First-principles data

We ran DFT (r2SCAN) on Li₂ZnSiS₄ (Pmn2₁) and found that its density is 2.53 g/cc, its ΔE vs. competing phases is 11 meV per atom and its crystal binding energy relative to isolated atoms is 3.81 eV atom⁻¹.

We ran r²SCAN, from the Fermi surface on BaCuP (P6₃/mmc) and found that its mean plasma frequency is 1.40 eV.

We ran DFT-PBEsol on Li₃Sr₂Cl₇ (C2/m) and found that its magnetic moment per atom is 0.00 Bohr magnetons per atom.

We ran G₀W₀@r²SCAN (with r²SCAN's spin-orbit coupling added) on AgSiAs (R3m) and found that its calculated direct QP gap (G₀W₀+SOC) is 1.92 eV and its calculated difference between the direct and fundamental band gaps (G0W0+SOC) is 0.64 eV.

We ran DFT (r2SCAN) on BaZnInP₂ (R3̄m) and found that its calculated band-gap energy is 0.67 eV.

When CsSnIBr₂ (Pmc2₁) is calculated with DFT (r2SCAN), the optical dielectric constant is 6.25.

We ran DFT (r2SCAN) on W₂Os₂Al₁₁ (P1̄) and found that its E_f is -0.31 eV atom⁻¹.

When HgPt₄S₅ (C2/c) is calculated with r²SCAN+rVV10, the E_f is -0.45 eV atom⁻¹.

When GaTeCl (Pca2₁) is calculated with r²SCAN+D4, the E_f is -0.85 eV atom⁻¹.

We ran DFT (r2SCAN) on RbK₇ZnSn (P3m1) and found that its minimum over directions of the r2SCAN phonon-limited resistivity ρ at 300 K is 4.82 μΩ·cm, its resistivity anisotropy ρ_max/ρ_min (r2SCAN) is 30.43, its phonon-limited resistivity at 77 K from the Ziman formula (r2SCAN) is 1.59 μΩ·cm, its phonon-limited (1/ρ)(dρ/dT) at T = 300 K from r2SCAN is 0.341 % per K, its Drude mean free time of electrons at 300 K from the r2SCAN functional is 70.5 fs and its ħω_p (r²SCAN) is 3.12 eV.

We ran the Bethe-Salpeter equation (on r²SCAN's bands, from G0W0's gap) on KPO₂F₂ (Pnma) (gap: G0W0) and found that its calculated lowest dipole-allowed excitonic transition energy (using the G_0W_0 gap) is 7.96 eV.

When MgInGaO₄ (R3m) is calculated with DFT (r2SCAN), the bulk modulus B is 169 GPa.

We ran DFT (r2SCAN) on Ba₂CaF₆ (P6̄2m) and found that its volume is 15.6 A^3/atom.

We ran isotropic Eliashberg theory in PBEsol on LiCu₃Be₂ (P4/mmm) and found that its superconducting critical temperature Tc from the isotropic Eliashberg equations is 0.0 K.

We ran DFT (r2SCAN) on Li₄ZnO₃ (Imm2) and found that its magnetic moment per atom is 0.00 Bohr magnetons per atom.

When Tl₂BiSbS₄ (Pm) is calculated with DFT (r2SCAN), the magnetic moment per atom is 0.00 Bohr magnetons per atom.

When ZrSe₂S (P2₁/m) (temperature: 300, bands: hse06, carriers: electrons, doping: 19) is calculated with strained cells' levels (r²SCAN, without spin-orbit coupling), the electron deformation potential is 3.7 eV.

We ran DFT (r2SCAN) on CsKCdPb (P2₁/m) and found that its magnetic moment per atom is 0.00 Bohr magnetons per atom.

We ran DFT (r2SCAN) on Sc₂TcCu (P4/mmm) and found that its magnetic moment per atom is 0.00 Bohr magnetons per atom.

When MgRhH (P4/mmm) is calculated with r²SCAN+rVV10, the volume is 10.9 A^3/atom.

When AuAlSiSe₄ (I4̄) is calculated with hybrid DFT (HSE06), the calculated band-gap energy is 2.24 eV.

When Cs2NaBAs2 (Immm) is calculated with r²SCAN+rVV10, the E_f is -0.45 eV atom⁻¹.

We ran HSE06 with spin-orbit coupling where it matters on chalcopyrite ZnSiAs₂ (carriers: both) and found that its electron band mass is 0.34 m_0.

Experimentally, ZrO2 (phase not stated) has a bulk modulus of 212 GPa. When ZrO2 (P42/nmc) is calculated with r²SCAN+rVV10, the bulk modulus B is 196 GPa.

We ran DFT (r2SCAN) on Si₁₇N₂₁ (C2/m) and found that its magnetic moment per atom is 0.00 Bohr magnetons per atom.

We ran DFT (r2SCAN) on PbZrS₃ (Pnma) (gap: HSE06, wavelength: 589, thickness: 500) and found that its calculated EP at the smallest direct gap is 0.05 eV.

When Rh2S3 (R-3c) is calculated with DFT (r2SCAN), the G is 80 GPa and the Young's modulus is 205 GPa.

When LuMgInGa (Pmmm) is calculated with DFT-PBEsol, the density is 7.73 g/cc and the D(EF) is 0.29 per eV per atom.

We ran hybrid DFT (HSE06) on CaIn₂SnO₆ (R3) and found that its E_f is -1.94 eV atom⁻¹.

When MoReB (Fmmm) is calculated with DFT (r2SCAN), the volume is 11.8 A^3/atom.

We ran hybrid DFT (HSE06) on LiCdO (R3̄m) and found that its calculated direct band gap is 1.29 eV, its density is 4.96 g/cc and its ΔE vs. competing phases is 214 meV per atom.

Experimentally, BaAl2O(BO3)2 (R32) has an optical gap of 6.19 eV. When BaAl₂O(BO₃)₂ (R32) is calculated with hybrid DFT (HSE06), the calculated band-gap energy is 6.38 eV.